compound, symmetry, system, experiment, functional, remark, result
Ba1 Bi2 Ca1 Hg1, Cmc2_1, "(010) surface plane, 9.3-Å-thick slab", -, r²SCAN, -, γ_surf 0.5 J m⁻²
Co11 Pd3, P3m1, "Zn incorporated on the Co sublattice (site 9 of 11), 3.03% Zn-doped", -, PBEsol, -, a 2.555 Å; c-axis length 28.50 Å; mean dopant–neighbour distance over the 12 closest atoms 2.559 Å; per-atom volume change ΔV/V0 0.531 %
Cu2 O7 V2, Fdd2, "(010) surface plane, 15.2-Å-thick slab", -, r²SCAN, not the ground state, magnetic moment 0.2 Bohr magnetons per atom
Ga2 Mg1 Te4, I-42m, "(101) surface plane, 5.4-Å-thick slab", -, HISS, -, VBM depth below vacuum 6.3 eV
SrCu2B2O6, I4/mcm, "neutral F interstitial, 44-atom cell, from the pure elements", -, SevenNet-0+D3(BJ) (machine-learned potential), not the ground state, E_form -1.9 eV
Li2UBr6, C2/m, "(010) surface, 11.7 Å film", -, PBEsol+U, -, VBM depth below vacuum 6.9 eV
Ga1 In1 N3 Sc1, P3m1, -, -, DD-r2SCANH, -, calculated widest DOS gap near the Fermi level EF 2.209 eV; calculated energy gap between occupied and unoccupied states 2.209 eV
Ti1 W2, I4/mmm, "(100) surface plane, 11.0-Å-thick slab", -, EAM (force field), -, γ_surf 2.4 J m⁻²
Au1 In2 Ni2, P4/mbm, "(100) surface plane, 3.4-Å-thick slab", -, r2SCAN+rVV10, -, average DOS within approximately ±0.2 eV of the Fermi level 0.778 states/eV per atom
TiCoP, Pnma, "(001) surface, 13.5 Å film", -, LDA, -, average DOS within approximately ±0.2 eV of the Fermi level 0.699 states/eV per atom
Nb1 Ta8, I4/mmm, -, -, PBEsol, -, average DOS within approximately ±0.4 eV of the Fermi level 1.332 states/eV per atom; shear modulus (VRH average) 65.44 GPa; Young's modulus E in the Hill approximation 177.4 GPa; stiffness matrix element C11 283.6 GPa; stiffness matrix element C12 166.8 GPa; stiffness matrix element C13 163.6 GPa
GaAl6P4As3, R3m, "neutral As vacancy (site 2 of 3), 42-atom cell, from the pure elements", -, SevenNet-l3i5+D3(BJ) (machine-learned potential), -, E_form 3.5 eV
HfAt4, P-1, "neutral At vacancy (2-fold site), 30-atom cell", -, r2SCAN+D3(BJ)-ATM, -, net spin magnetisation per cell 1 μB; maximum local spin moment 0.310 μB
D019 MoCo3, -, "W incorporated on the Mo sublattice, 1/6 substitution", -, PBEsol, -, average DOS within approximately ±0.4 eV of the Fermi level 0.894 states/eV per atom; DOS spin polarization near EF -1.78 %; net spin magnetisation per cell 4.661 μB; maximum local spin moment 0.325 μB
Fe2 Ge1 Si1, P2_1, -, "FeSi0.5Ge0.5 (alloy, cubic FeSi type, P213): saturation moment per atom 0.1 μB (polycrystal, 5 K, spontaneous moment, SQUID magnetometry)", LDA, -, magnetic moment 0.5 Bohr magnetons per atom
Co3 Ni1 Pt2 Si3, P3m1, "(11-20) surface plane, 7.6-Å-thick slab", -, SevenNet-0 (machine-learned potential), -, γ_surf 1.6 J m⁻²
As1 Ir1 Se1, P2_13, -, -, HSE06, -, calculated band gap 2.2 eV
Cl6 In1 Li2 Rb1, R-3, "neutral H at an interstitial site, 30-atom cell, chemical potentials of the pure elements", -, PBEsol, -, E_form 1.8 eV
Sc2AsSe, P4/mmm, "neutral Se-on-Sc antisite (next to 4 As and 2 Se), 32-atom cell", -, PBEsol, -, average DOS within approximately ±0.4 eV of the Fermi level 0.434 states/eV per atom
La4 Mn1 O1 Se6, P6_3mc, "S incorporated on the Se sublattice (5-fold site), 1/12 substitution", -, HSE06, -, calculated widest DOS gap near the Fermi level EF 2.583 eV; calculated energy gap between occupied and unoccupied states 2.583 eV; net spin magnetisation per cell 10 μB; maximum local spin moment 4.453 μB
P1 Pd1 Sr1, P2_13, "Ag incorporated on the Pd sublattice, 1/8 substitution", -, HSE06, -, substitution energy E_sub 1.5 eV
S1 Se1 W1, Pm, -, "S1 Se1 W1 (P3m1): optical gap 1.89 eV (film, 1 layer, 4 K, reflectance contrast and photoluminescence)", GLLB-SC, -, calculated band gap 1.5 eV
Al2 B1 P3, Imm2, "(100) surface plane, 7.2-Å-thick slab", -, r2SCAN+D3(BJ), -, γ_surf 1.1 J m⁻²
Fe2 Mn1 Ni2, P4/mmm, "Cr incorporated on the Fe sublattice (next to 4 Fe, 4 Mn and 4 Ni), 25% Cr-doped", -, MS0, -, average DOS within approximately ±0.4 eV of the Fermi level 0.717 states/eV per atom; DOS spin polarization near EF -27.86 %; net spin magnetisation per cell 18.45 μB; maximum local spin moment 3.603 μB
As2 Nb5 Si1, I4/mcm, -, -, PET-MAD-S 1.6 (machine-learned potential), -, mean atomic volume 16 Å3/atom
Cu1 Ga1 Zr4, P4/mcc, "(101) surface plane, 8.1-Å-thick slab", -, HSEsol, -, work function Φ 3.5 eV
YRh2Sn, I4/mmm, "In substituting for Sn, 1 in 8", -, PBEsol, -, substitution energy E_sub 0.2 eV
Co1 Ru5 W2, Amm2, "neutral Co vacancy, periodic cell with 32 atoms", -, PBEsol, -, average DOS within approximately ±0.4 eV of the Fermi level 0.905 states/eV per atom
Pt3SeTe5, P31m, "(10-10) surface, 12.1 Å film", -, PBEsol, -, average DOS within approximately ±0.2 eV of the Fermi level 0.437 states/eV per atom
F3 H1 Mg1 Rb2, Immm, "(100) surface plane, 4.0-Å-thick slab", -, HISS+SOC, -, calculated band gap 5.0 eV
Ca1 Rb2 Se4 Zn2, C2/m, -, -, r²SCAN, -, me* 0.24 m0
C1 Sc4 Se3, Cmmm, -, -, SG4, -, ΔEf -1.4 eV atom⁻¹